Cu3Au-type PdCu3, pressure: 3 GPa by rMS-RPBEl => cell volume per atom 12.2 Å3/atom [experiment: PdCu3 (Pm-3m) at ambient pressure: volume 12.56 Å³/atom (diffraction)]
Ag5 Ir1 [#65] by HSEsol => cell volume per atom 16.2 Å3/atom
Ag1 La1 O1 Se1 [#129] by DFT-r2SCAN => cell volume per atom 20.0 Å3/atom
Au2 S4 Si1 Zn1 [#31], (001)-plane biaxial strain: -1.2% by DFT-PBEsol => cell volume per atom 19.8 Å3/atom
Sr2MgAlIn2 [Cm], +0.75% uniaxial strain along [010] by DFT-PBEsol => cell volume per atom 28.1 Å3/atom
Cd1 Cu2 S2 Se2 Si1 [#42], pressure: 1 GPa by mBEEF => cell volume per atom 20.6 Å3/atom
C5 Mo2 Ti1 W2 [#156] by SCAN => cell volume per atom 10.4 Å3/atom
Nb2 Se1 [#129] by r²SCAN+D3(BJ)-ATM => cell volume per atom 19.1 Å3/atom [experiment: Nb2 Se1 (C2/m): volume 18.51 Å³/atom (diffraction)]